Computed values

crystal, space group, case, functional, remark, result, observed
MnCaF6, No. 225, -, HSE, -, calculated largest spacing between adjacent energy levels near the Fermi level 5.390 eV; calculated occupied-unoccupied gap 5.390 eV; largest local magnetic moment (spin contribution) 2.861 μB, -
Ag2CdSnS4, Pmn21, "Li substituting for Ag, 1 in 8", r2SCANh, -, calculated largest spacing between adjacent energy levels near the Fermi level 1.549 eV; calculated occupied-unoccupied gap 1.549 eV, -
BaSi2-type barium digermanide, -, -, HSE, -, calculated largest spacing between adjacent energy levels near the Fermi level 0.974 eV; calculated occupied-unoccupied gap 0.974 eV, band gap 1.0 eV (orthorhombic)
copper(II) orthovanadate, No. 14, "Se_{O} (site 2 of 4), substituted fraction x = 1/16", B3PW91, not the ground state; doubtful, calculated largest spacing between adjacent energy levels near the Fermi level 1.986 eV, "undoped Cu3V2O8 (phase not stated): band gap 2.28 eV (hydrothermal sample, PVP-assisted)"
CuAl2AsSe2, I-4m2, "Sb substituting for Se, 1 in 10", DD-r2SCANH, doubtful, calculated largest spacing between adjacent energy levels near the Fermi level 0.912 eV, -
wurtzite magnesium telluride, -, -, DD-r2SCANH, -, calculated largest spacing between adjacent energy levels near the Fermi level 4.112 eV; calculated occupied-unoccupied gap 4.112 eV, "band gap 3.49 eV (β, wurtzite, direct)"
PdCs2SeTe, No. 8, "As_{Te}, substituted fraction x = 1/7", HISS, -, calculated largest spacing between adjacent energy levels near the Fermi level 1.077 eV; calculated occupied-unoccupied gap 1.077 eV; total spin moment per cell 1 μB; largest local magnetic moment (spin contribution) 0.393 μB, -
ZnHgCdS3, No. 4, -, HSE, -, calculated largest spacing between adjacent energy levels near the Fermi level 1.851 eV; calculated occupied-unoccupied gap 1.851 eV, -
3R-gallium monoselenide, -, "Mo_{Se} (site 2 of 2), substituted fraction x = 1/14", rVV10, "doubtful: the moment doesn't fit the electron count, so bands are partly filled on this k-mesh", calculated largest spacing between adjacent energy levels near the Fermi level 0.365 eV; calculated occupied-unoccupied gap 0.000 eV, "undoped GaSe (R3m): band gap 2.01 eV (295 K, photoluminescence peak)"
barium nickel trioxide, No. 186, "Si_{Ni}, substituted fraction x = 1/6", sX-LDA, -, calculated largest spacing between adjacent energy levels near the Fermi level 3.172 eV; calculated occupied-unoccupied gap 3.172 eV, -
AgRaSF, No. 129, "Hg_{Ag}, substituted fraction x = 1/8", r2SCAN+rVV10, -, calculated largest spacing between adjacent energy levels near the Fermi level 0.729 eV; calculated occupied-unoccupied gap 0.030 eV, -
rhombohedral LaGaO3, R-3c, "Eu substituting for La, 12.5% Eu", HSE, -, calculated largest spacing between adjacent energy levels near the Fermi level 3.505 eV; calculated occupied-unoccupied gap 2.068 eV; total spin moment per cell 6 μB; largest local magnetic moment (spin contribution) 5.920 μB, "undoped LaGaO3 (orthorhombic perovskite, Pnma): band gap 4.4 eV"
InGaAlP3, P1, "neutral P-on-In antisite (site 1 of 2), 24-atom cell", HSE, -, calculated largest spacing between adjacent energy levels near the Fermi level 1.068 eV; calculated occupied-unoccupied gap 1.068 eV, -
SrCaZnP2, Cmc21, -, PBEsol+D3(BJ), -, calculated largest spacing between adjacent energy levels near the Fermi level 0.790 eV; calculated occupied-unoccupied gap 0.790 eV, -
PdCa4N2, No. 63, -, HSE, -, calculated largest spacing between adjacent energy levels near the Fermi level 0.789 eV; calculated occupied-unoccupied gap 0.789 eV, -
CuPS3, No. 136, "Se_{S} (2-fold site), substituted fraction x = 1/24", GGA-PBEsol, -, calculated largest spacing between adjacent energy levels near the Fermi level 1.049 eV; calculated occupied-unoccupied gap 1.049 eV, "undoped CuPS3 (P42/mnm): band gap 2.2 eV (298 K, UV-vis diffuse reflectance)"
Mo6BaTe6, No. 174, "Sn_{Mo} (site 1 of 2), substituted fraction x = 1/12", r2SCAN+D3(BJ), -, calculated largest spacing between adjacent energy levels near the Fermi level 0.228 eV; calculated occupied-unoccupied gap 0.228 eV, -
ZnNa2O2, No. 14, "K_{Na} (site 1 of 2), substituted fraction x = 1/16", r2SCAN+D4, -, calculated largest spacing between adjacent energy levels near the Fermi level 2.078 eV; calculated occupied-unoccupied gap 2.078 eV, -
Ti2ZnMnO6, No. 146, "In_{Zn}, substituted fraction x = 1/4", HSE, -, calculated largest spacing between adjacent energy levels near the Fermi level 2.503 eV; calculated occupied-unoccupied gap 0.432 eV; largest local magnetic moment (spin contribution) 4.327 μB, -
Al2SrGe2O8, No. 147, "S_{O} (2-fold site), substituted fraction x = 1/24", HSE, -, calculated largest spacing between adjacent energy levels near the Fermi level 4.061 eV; calculated occupied-unoccupied gap 4.061 eV, -
Ba2SiSe5, No. 8, "v_{Se}^{×} (site 3 of 4), 32-atom supercell", HSE, -, calculated largest spacing between adjacent energy levels near the Fermi level 2.040 eV; calculated occupied-unoccupied gap 2.040 eV, -
BaZnTe2O7, Ama2, -, HSE, -, calculated largest spacing between adjacent energy levels near the Fermi level 3.472 eV; calculated occupied-unoccupied gap 3.472 eV, -
PbRb2Te2, No. 72, "In_{Pb}, substituted fraction x = 1/6", HSE, -, calculated largest spacing between adjacent energy levels near the Fermi level 0.765 eV; calculated occupied-unoccupied gap 0.472 eV; total spin moment per cell 1 μB; largest local magnetic moment (spin contribution) 0.223 μB, -
C2BiO3, No. 12, "v_{O}^{×} (1-fold site), 36-atom supercell", GW (G0W0@r2SCAN), -, calculated largest spacing between adjacent energy levels near the Fermi level 3.266 eV; calculated occupied-unoccupied gap 3.266 eV, -